Simulation summary

Compound  Symmetry  System  Theory  Remark  Result  experimental value
SnSb3  I4/mmm  -  r²SCAN  -  bulk modulus 60 GPa  -
NaAuTeSe2  C2/c  -  GGA-PBEsol  -  crystal density 6.473 g/cm^3; average nearest-neighbor distance 2.595 Å; lattice parameter a 6.552 Å; b 10.61 Å; lattice constant c 7.555 Å; lattice parameter β (conventional cell) 98.93 °  -
La5Ag2Sn  I4/mcm  -  r²SCAN  -  volume per atom 31 Å³ per atom  -
Zr2SOH2Br2  Pm  -  r²SCAN+rVV10  -  volume per atom 17 Å³ per atom  -
Ta2Ni3  P4/nmm  -  r²SCAN  -  lattice parameter a 3.145 Å; lattice constant c 13.62 Å; crystal density 13.26 g/cm^3; average nearest-neighbor distance 2.578 Å; shortest bond length from Ni to its first coordination sphere 2.575 Å; longest Ni–neighbour distance in the first coordination sphere 2.628 Å  -
TbSF  P4/nmm  -  SevenNet-0 (machine-learned potential)  -  volume per atom 17 Å³ per atom  volume 16.55 Å³/atom (diffraction)
PdNiInBi  P4mm  -  RPA@r²SCAN  -  E_f -0.1 eV atom⁻¹  -
Ti3Ag3Au  Cmmm  -  MACE-MPA-0 (machine-learned potential)  -  Voigt–Reuss–Hill shear modulus 38.93 GPa; E_Hill 105.5 GPa; total energy with respect to the Cmcm configuration with 56% unlike-atom pairs -8.448 meV atom⁻¹; Poisson's ratio ν_H in the Hill approximation 0.355; longitudinal wave speed c_L in a polycrystal 4.345 km s⁻¹; S-wave velocity of the polycrystalline material 2.058 km s⁻¹  -
MnFe2SiGe  P2/m  -  r²SCAN+rVV10  doubtful: it includes the strain energy of another functional's geometry  E_f -0.1 eV atom⁻¹  -
ordered Zr0.5Hf0.5SeTe  P2/m  -  r²SCAN+rVV10  -  avg. NN distance at the Hf site (6 neighbors) 2.809 Å  -
Ni2CuSn4  R-3m  -  WC  -  near-Fermi-level density of states (DOS, window half-width ≈ 0.2 eV) 0.365 states/eV per atom  -
Ga5As2Sb3  R-3m  on the lattice of In5As2Sb3  r²SCAN  -  average nearest-neighbor distance 2.749 Å; avg. NN distance at the Ga site (6 neighbors) 3.002 Å  -
ReSn3S2Se6  P3m1  -  rev-vdW-DF2  doubtful: the average over energy may be far from the value at the Fermi level itself, and can even change the other way  near-Fermi-level density of states (DOS, window half-width ≈ 0.4 eV) 0.362 states/eV per atom  -
In6GaBi  P4/mmm  -  MACE-MPA-0 (machine-learned potential)  -  E_f 0.0 eV atom⁻¹  -
HMnOBr  Cmc21  -  GGA-PBEsol  -  max. atomic spin moment m_s 4.408 μ_B  -
TiVO4  I41md  +2% axial strain in the [100] direction  MGGAC  -  near-Fermi-level density of states (DOS, window half-width ≈ 0.4 eV) 0.178 states/eV per atom; electron spin polarization in an energy window around E_F 99.91 %; max. atomic spin moment m_s 1.146 μ_B  -